{"compound": "VEuSe4", "space_group": "#141", "method": "DFT (PBEsol)", "lattice constant a [Å]": 9.457, "lattice constant c [Å]": 7.522, "density [g/cm³]": 5.122, "mean distance to the nearest neighbour [Å]": 2.363, "mean distance from Eu to its 8 nearest neighbours [Å]": 3.009}
{"compound": "Ga2CO", "space_group": "#8", "method": "PBE+D3(BJ)", "lattice constant a [Å]": 5.735, "lattice constant b [Å]": 3.308, "lattice constant c [Å]": 5.630, "density [g/cm³]": 5.536, "mean distance to the nearest neighbour [Å]": 1.974, "mean distance from Ga to its 4 nearest neighbours [Å]": 2.018}
{"compound": "PdCoFe2", "space_group": "#123", "method": "DFT (PBEsol)", "lattice constant a [Å]": 2.693, "lattice constant c [Å]": 6.667, "density [g/cm³]": 9.512, "mean distance to the nearest neighbour [Å]": 2.477, "shortest distance between two atoms [Å]": 2.420}
{"compound": "SrHfO3", "space_group": "Pnma", "system": "Sc substituting for Hf, 1 in 8", "method": "r2SCAN meta-GGA", "lattice constant a [Å]": 5.798, "lattice constant b [Å]": 8.168, "lattice constant c [Å]": 5.770, "mean distance from the doped site to its 6 nearest neighbours [Å]": 2.099, "change in volume per atom [%]": 0.078}
{"compound": "schafarzikite-type zinc antimonite", "system": "Cu_{Zn}, 1/4 substitution", "method": "DFT (PBE)", "lattice constant a [Å]": 8.802, "lattice constant c [Å]": 6.028, "mean distance from the doped site to its 6 nearest neighbours [Å]": 2.158, "change in volume per atom [%]": 1.583}
{"compound": "SnTiTe2Se2", "system": "2D sheet", "method": "DFT (PBE)", "remark": "doubtful: the cell's symmetry or starting geometry may have kept it from a lower structure", "lattice constant a [Å]": 3.742, "lattice constant b [Å]": 6.951, "mean distance to the nearest neighbour [Å]": 2.674, "height between the outermost atoms [Å]": 3.391, "mean distance from Te to its 2 nearest neighbours [Å]": 2.890}
{"compound": "Ge2Si", "space_group": "P3m1", "system": "In substituting for Ge (site 6 of 8), 12.5% In", "method": "DFT (PBE)", "lattice constant a [Å]": 4.028, "lattice constant c [Å]": 20.09, "mean distance from the doped site to its 4 nearest neighbours [Å]": 2.624, "change in volume per atom [%]": 3.808}
{"compound": "Al2InP2As", "space_group": "#44", "method": "DFT (PBEsol)", "lattice constant a [Å]": 4.000, "lattice constant b [Å]": 12.04, "lattice constant c [Å]": 5.664, "density [g/cm³]": 3.721, "mean distance to the nearest neighbour [Å]": 2.412, "shortest distance between two atoms [Å]": 2.368}
{"compound": "HfTiO4 (hafnium titanate)", "space_group": "#51", "method": "DFT (PBE)", "lattice constant a [Å]": 3.929, "lattice constant b [Å]": 3.911, "lattice constant c [Å]": 10.16}
{"compound": "InCuAuCo", "space_group": "#216", "system": "Al_{Au}, 25% Al substitution", "method": "DFT-LDA", "lattice constant a [Å]": 6.055, "mean distance from the doped site to its 8 nearest neighbours [Å]": 2.516, "change in volume per atom [%]": -1.250}
{"compound": "Ni20B6Sn3", "space_group": "#225", "method": "r2SCAN meta-GGA", "lattice constant a [Å]": 10.59, "experiment": "a = 10.598 Å (diffraction)"}
{"compound": "Ti8Si5Ge3", "space_group": "P2/m", "method": "DFT (PBEsol)", "lattice constant a [Å]": 4.326, "lattice constant b [Å]": 3.616, "lattice constant c [Å]": 15.10}
{"compound": "vacancy-ordered double perovskite cesium tin(IV) iodide", "method": "DFT (PBE)", "lattice constant a [Å]": 12.05, "density [g/cm³]": 4.353, "mean distance to the nearest neighbour [Å]": 3.211, "shortest distance between two atoms [Å]": 2.911, "experiment": "a = 11.653 Å (powder, diffraction)"}
{"compound": "Al6Co", "space_group": "#139", "system": "Au_{Co}, 1/5 substitution", "method": "DFT (PBEsol)", "lattice constant a [Å]": 2.807, "lattice constant c [Å]": 26.75, "mean distance from the doped site to its 8 nearest neighbours [Å]": 2.606, "change in volume per atom [%]": 1.883}
{"compound": "ReMoS2Te2", "space_group": "#44", "method": "DFT (PBE)", "lattice constant a [Å]": 7.066, "lattice constant b [Å]": 7.366, "lattice constant c [Å]": 10.33, "density [g/cm³]": 7.433, "mean distance to the nearest neighbour [Å]": 2.505, "shortest distance between two atoms [Å]": 2.352}
{"compound": "α-tungsten disilicide", "method": "DFT (PBEsol)", "lattice constant a [Å]": 3.204, "lattice constant c [Å]": 7.820, "experiment": "a = 3.211 Å (tetragonal)"}